[PBEsol] LuScIn2N4 in #166 (remark: without LO-TO splitting): top zone-centre optical mode = 586 cm-1
[HSE06] Zr2N2O in #12 (remark: without LO-TO splitting): top zone-centre optical mode = 703 cm-1
[SevenNet-0 (machine-learned potential)] RuWCN in Amm2 (remark: without LO-TO splitting): top zone-centre optical mode = 672 cm-1
[r2SCAN+D3(BJ)] VS2 (vanadium(IV) sulfide) in #160, under uniaxial strain of -3.6% in the [1-100] direction (remark: without LO-TO splitting): top zone-centre optical mode = 452 cm-1; vs experiment: unstrained VS2 (P-3m1): highest zone-centre phonon = 390 cm⁻¹ (powder, 5 K, far-infrared absorption in a CsI pellet)
[LDA] NaCdCl3 in #221 (remark: without LO-TO splitting): top zone-centre optical mode = 289 cm-1
[MACE-MPA-0 (machine-learned potential)] MnCo2Zn4 in #166 (remark: doubtful: the cells may differ in a second way, such as a distortion that only some of them made, so their differences needn't come from the stated change; without LO-TO splitting): top zone-centre optical mode = 236 cm-1
[r2SCAN] 4H-carborundum in #186, at p = 5 GPa (remark: without LO-TO splitting): top zone-centre optical mode = 949 cm-1; vs experiment: SiC (3-layer polytype, F-43m) at ambient pressure: highest zone-centre phonon = 795 cm⁻¹ (Raman)
[PET-OMAD-S (machine-learned potential)] HgZn5S4Te2 in #146 (remark: without LO-TO splitting): top zone-centre optical mode = 315 cm-1
[PBEsol] LiRhTe2 in #164 (remark: without LO-TO splitting): top zone-centre optical mode = 327 cm-1
[SevenNet-0+D3(BJ) (machine-learned potential)] ScGeTe3 in #162 (remark: without LO-TO splitting): top zone-centre optical mode = 218 cm-1
[r2SCAN] Ba2C3 in #58 (remark: without LO-TO splitting): top zone-centre optical mode = 1679 cm-1
[r2SCAN] In3AlSb3As in #8, ε = -1.5% along [100], all other strain components zero (remark: without LO-TO splitting): top zone-centre optical mode = 329 cm-1